Ca2Ir2Al (No. 71), +1.5% uniaxial strain along [001] by DFT (PBEsol) → cell volume per atom 20.3 A^3/atom
gamma-Mg2GeO4, at 7.5 GPa by r²SCAN+D3(BJ) → cell volume per atom 9.5 A^3/atom [measured: Mg2GeO4 (Fd-3m) at ambient pressure: volume = 10.01 Å³/atom (diffraction)]